Calculated properties

Within PBE+D3(BJ), SnGeS4 in P2/m is found to have a mean spacing of the layers of 5.769 Å. Within MACE-MPA-0 (machine-learned potential), Zr4H7O in P-43m is found to have an energy of formation of -0.94 eV per atom. The (010) facet of TaNbP₂ in Pc (4.7 Å thin film) was studied in WC, where its work function equals 4.63 eV. Within WC, an ultrathin sheet of GeCrTe₃ in R-3 (1 layer thick) is found to have an electron affinity of 4.43 eV. Within DFT-PBEsol, the (001) surface of FeSb2 in Pnnm (8.3 Å film) is found to have a computed band gap of 0.00 eV. Experimentally, bulk FeSb2 (Pnnm) has a band gap of 0.03 eV (single crystal, thermally activated resistivity). RuNbO₄ in Cmmm was studied in DFT-PBE, where its volume equals 11.5 Å³ per atom. An ultrathin sheet of PbSnSeS₂ was studied in rev-vdW-DF2 (remark: doubtful), where its work function equals 6.54 eV. CsRbSb₄S₈ in P1 was studied in PET-MAD-S 1.6+D3(BJ) (machine-learned potential) (remark: doubtful: it relaxed to a cell whose proportions differ from the given one's by over 8%), where its energy of formation equals -0.71 eV per atom. Within r2SCAN+rVV10, an ultrathin sheet of WSSe in P-3m1 (3L) (remark: doubtful) is found to have an electron affinity of 4.36 eV. Cd₄ZnSe₃S₂ in Cm was studied in Stillinger-Weber (force field), where its shear modulus (Hill average) equals 34.93 GPa, its Young's modulus (Hill average) equals 87.96 GPa, its highest zone-centre vibration of the computed cell equals 416.8 cm⁻¹, its energy of mixing from Cd4ZnS5 and Cd4ZnSe5 in the Cm structure equals 5.567 meV/atom, its Poisson's ratio (Hill average) equals 0.259 and its longitudinal speed of sound in a polycrystal equals 4.491 km/s. Within DFT-PBEsol, Sn substituting for Sb in Th2SbN2 in I4/mmm (under -2% of biaxial strain in the (001) plane, 1 in 5) is found to have a lattice constant a of 3.930 Å, a lattice constant c of 13.99 Å, a mean distance from the doped site to its 20 nearest neighbours of 3.817 Å and a change in volume per atom of 0.840 %. The (001) surface of rock-salt ZrN in Fm-3m (11.4 Å film) was studied in rev-vdW-DF2, where its density of states within about 0.2 eV of the Fermi level equals 0.352 states/eV per atom. The (100) facet of AuCuSn₈ in C222 (9.7 Å thin film) was studied in DFT-r2SCAN, where its density of states within about 0.2 eV of the Fermi level equals 0.449 states/eV per atom. Within MACE-MPA-0 (machine-learned potential), Sc₃InGa₂N₆ in R3 is found to have a shear modulus (Hill average) of 47.63 GPa, a Young's modulus (Hill average) of 125.7 GPa, a highest zone-centre vibration of the computed cell of 557.6 cm⁻¹, an energy of mixing from ScInN2 and ScGaN2 in the P3m1 structure of -9.755 meV/atom, a Poisson's ratio (Hill average) of 0.319 and a longitudinal speed of sound in a polycrystal of 6.131 km/s. Within SevenNet-0 (machine-learned potential), Sc₄HfZrO₁₀ in Amm2 is found to have a volume of 13.8 Å³ per atom. MoSeTe in P6₃mc was studied in DFT (LDA), where its energy of formation equals -0.42 eV per atom. Within DFT-PBE, BaPbSn₂O₆ in Fm-3m (remark: doubtful) is found to have a hole mass (harmonic mean over directions) of 1.188 m_e. Within DFT-PBEsol, a neutral iridium vacancy in pyrochlore Ir₂Pb₂O₇ (44-atom supercell, elemental reference states) is found to have a defect formation energy of 4.92 eV. Within DFT-PBEsol, a neutral zirconium vacancy (site 1 of 2) in Hf₂Zr₃N₅ in C2/m (30-atom supercell, elemental reference states) is found to have a defect formation energy of 2.86 eV. Within DFT-HSE06, BaCaRu₂O₆ in Fm-3m is found to have a largest spin moment on one atom of 1.269 μB. Within vdW-DF-cx, an ultrathin sheet of In₂SeS in Cm (1 layer thick) is found to have an ionization potential of 6.10 eV. Ti3VO8 in Pm was studied in DFT-PBE, where its largest spin moment on one atom equals 0.892 μB. Within PET-MAD-S 1.6 (machine-learned potential), layered perovskite Sr2MoO4 in I4/mmm is found to have a volume of 14.0 Å³ per atom. A neutral aluminum-on-indium antisite defect (site 1 of 3) in In₃Al₃As₂Sb₄ in P3m1 (48-atom supercell, elemental reference states) was studied in PET-OMat-S+D3(BJ) (machine-learned potential), where its defect formation energy equals -0.14 eV. fluorite-type strontium dichloride was studied in SCAN (remark: doubtful: it includes the strain energy of another functional's geometry), where its energy of formation equals -2.85 eV per atom. Measurements on it find a formation enthalpy of -828.4 kJ/mol, or -2.862 eV/atom (298 K). Within DFT-HSE06, the (010) facet of HfZrO₄ (hafnium zirconate) in P2₁/m (3.6 Å thin film) is found to have a computed smallest direct gap of 5.188 eV. Within HSE06@PBE, the (11-20) facet of GeSi₃ in R3m (H-terminated 3.9 Å slab) is found to have an ionization potential of 5.46 eV. Within PBE+D4, AlGaTeSe in Pm (remark: doubtful: it includes the strain energy of another functional's geometry) is found to have an energy of mixing from Al2TeSe and Ga2TeSe in the R3m structure of -14.11 meV/atom. Substitutional fluorine on the oxygen site (site 5 of 5) in Al₂GeSiO₇ in Cm (3.57% F substitution) was studied in HSE06@PBE, where its computed widest gap near the Fermi level equals 2.964 eV, its computed gap between filled and empty levels equals 1.413 eV and its net spin moment of the cell equals 1 μB. Within DFT (LDA), Nb₄InC₃ in P6₃/mmc (remark: doubtful: it includes the strain energy of another functional's geometry) is found to have an energy of formation of -0.63 eV per atom. Within SCAN, substitutional barium on the lutetium site in LuSc₂N₃ in C2/m (1 of 5 replaced) (remark: doubtful: it includes the strain energy of another functional's geometry) is found to have a substitution energy of 7.29 eV. Within SCAN, Pb₃Si₃N₈ in C2 (remark: doubtful) is found to have a density of states within about 0.4 eV of the Fermi level of 0.032 states/eV per atom.